{"compound": "CsErZnSe3", "space_group": "Cmcm", "method": "r2SCAN+rVV10", "cell length a [angstrom]": 4.092, "b lattice parameter [angstrom]": 15.799, "lattice constant c [angstrom]": 10.800, "experiment": "a = 4.117, b = 15.816, c = 10.857 Å (153 K, diffraction, on the paper's own axes)"}
{"compound": "BeAl6O10", "space_group": "P21/c", "method": "vdW-DF2", "cell length a [angstrom]": 9.100, "b lattice parameter [angstrom]": 14.109, "lattice constant c [angstrom]": 9.744, "unit-cell angle β [degrees]": 90.01}
{"compound": "LaRu4Sb12", "space_group": "Im-3", "method": "LAK", "cell length a [angstrom]": 9.500, "experiment": "a = 9.27 Å (filled skutterudite)"}
{"compound": "Laves phase CsBi2", "method": "BEEF-vdW", "cell length a [angstrom]": 9.951, "experiment": "a = 9.746 Å (C15)"}